Computed values

We ran DFT-r2SCAN on nickel cobalt germanide (NiCo2Ge2) in P4/mbm (at 5 GPa) and found that its density of states within about 0.2 eV of the Fermi level is 0.650 states/eV per atom. When C4N5Se3 in P-1 (-2% biaxial strain in the (001) plane) is calculated with HSE03, the calculated band gap is 0.0 eV. We ran MACE-MPA-0 (machine-learned potential) on the W-Pt compound W3Pt in Pm-3n and found that its shear modulus (Hill average) is 82.27 GPa, its Young's modulus (Hill average) is 229.8 GPa, its elastic constant C11 is 542.0 GPa, its elastic constant C12 is 285.6 GPa, its elastic constant C44 is 60.67 GPa and its Poisson's ratio (Hill average) is 0.397. When zinc magnesium oxide (Zn3MgO) in Pm-3m is calculated with DFT-PBEsol, the volume is 15 Å³ per atom. When sodium indium arsenide (NaInAs) in C2/m (+0.5% biaxial strain in the (001) plane) is calculated with TM, the density of states within about 0.2 eV of the Fermi level is 0.078 states/eV per atom. When La2FeAlO6 in P4/mmm is calculated with MACE-MPA-0 (machine-learned potential), the volume is 12 Å³ per atom. We ran DFT-r2SCAN on Tl4CdHgSi2Se8 in P-42m (on the lattice of Tl4CdHgSi2Te8) and found that its mean distance to the nearest neighbour is 2.689 Å and its mean distance from the Se site to its 2 nearest neighbours is 2.554 Å. When SiH4 in I-43m is calculated with HSE06+D3, the calculated smallest direct gap is 8.354 eV and the median energy of the optical transitions is 9.905 eV. When Pb4SSeTe2 in P2/m is calculated with DFT-HSE06, the energy relative to the Cmmm order is -42.16 meV/atom. We ran HSE12s on Fe2S3N in Pm and found that its net magnetic moment is 0.2 μB per atom. We ran DFT-PBEsol on Pd5Cu4 in I4/mmm and found that its lowest optical phonon at the zone centre (negative if imaginary) is 110.6 cm⁻¹. When Al2Co2AuFeTi2 in P-4m2 (-0.75% biaxial strain in the (001) plane) is calculated with SevenNet-l3i5 (machine-learned potential) (remark: doubtful: it relaxed to a cell whose proportions differ from the given one's by over 8%), the energy relative to the unstrained cell is 0.586 meV/atom and the mean in-plane stress, positive in tension is -0.889 GPa. When hafnium cobalt nickel silicide (Hf3CoNi2Si3) in P3m1 (+4.5% uniaxial strain along [0001], other dimensions held) is calculated with DFT-r2SCAN, the density of states within about 0.2 eV of the Fermi level is 0.613 states/eV per atom, the energy relative to the unstrained cell is 20.62 meV/atom and the uniaxial stress, positive in tension is 8.511 GPa. When NbNO2F6 in C2/m is calculated with r2SCAN+D3(BJ), the density is 3.182 g/cm³, the β of the conventional cell is 91.48 ° and the shortest distance from F to its first shell of neighbours is 1.896 Å. When magnesium cadmium sulfide (MgCdS2) in P3m1 (+2% biaxial strain in the (10-10) plane, other dimensions held) is calculated with PBEsol+D3(BJ), the calculated smallest direct gap is 1.643 eV. When Al3P2As in C2/m (Immm order) is calculated with DFT-PBEsol, the volume is 17 Å³ per atom. We ran DFT-PBEsol on Mg2TaPt4Si3 in P-4m2 and found that its bulk modulus is 164 GPa. We ran GFN1-xTB (tight binding) on Al6AsP5 in Cm (+1% uniaxial strain along [001]) and found that its volume is 22 Å³ per atom. We ran DFT-r2SCAN on the Ni-Co-In compound NiCo6In in P4/mmm and found that its net magnetic moment is 1.4 μB per atom. We ran DFT-r2SCAN on Sr4Au3Sb in I4/mmm (+1% biaxial strain in the (001) plane) and found that its strain normal to the (001) plane is -0.749 %. We ran DFT-PBEsol on the Ga-Mg-Bi compound Ga2Mg5Bi in I4/mmm (-0.8% biaxial strain in the (001) plane) and found that its density of states within about 0.2 eV of the Fermi level is 0.417 states/eV per atom, its energy relative to the unstrained cell is 0.591 meV/atom and its mean in-plane stress, positive in tension is -0.622 GPa. We ran TASK on strontium calcium zirconium oxide (Sr3CaZr4O12) in P-42m and found that its calculated band gap is 5.0 eV. When rubidium sodium lanthanum fluoride (Rb2NaLaF6) in I4/m is calculated with DFT (LDA) (remark: doubtful), the hole mass (harmonic mean over directions) is 7.186 m_e. When the Ta-Mo-Re compound Ta2MoRe in Fm-3m is calculated with MACE-MPA-0 (machine-learned potential), the shear modulus (Hill average) is 132.6 GPa, the Young's modulus (Hill average) is 350.2 GPa, the elastic constant C11 is 600.0 GPa, the elastic constant C12 is 186.3 GPa, the elastic constant C44 is 97.77 GPa and the Poisson's ratio (Hill average) is 0.320. We ran r2SCAN-L on SnCd3SeTe3 in R3m (remark: doubtful: it includes the strain energy of another functional's geometry) and found that its formation energy is -0.4 eV per atom. When Ni2GaSnAl in P2/m is calculated with DFT-HSE06 (remark: doubtful: it includes the strain energy of another functional's geometry), the formation energy is -0.4 eV per atom. We ran MACE-MPA-0 (machine-learned potential) on Pb3Te2Br2 in C2/m and found that its formation energy is -0.7 eV per atom. When the Cu-Au-Zn compound Cu3AuZn in C2/c is calculated with PET-OMat-S (machine-learned potential), the bulk modulus is 131 GPa. We ran DFT-PBEsol on Ga2MgGeN4 in Pmm2 and found that its volume is 12 Å³ per atom. We ran DFT (LDA) on alpha-O in C2/m (-4.5% biaxial strain in the (100) plane) and found that its mean electron effective mass is 2.11 electron masses. We ran DFT (LDA) on CdAg2SiSTe3 in Cm (remark: doubtful: it includes the strain energy of another functional's geometry) and found that its formation energy is -0.2 eV per atom. Experimentally, TaSn2 (Fddd) has a volume of 22.04 Å³/atom (diffraction). We ran DFT-PBEsol on the Ta-Sn compound TaSn2 in P6422 and found that its volume is 20 Å³ per atom.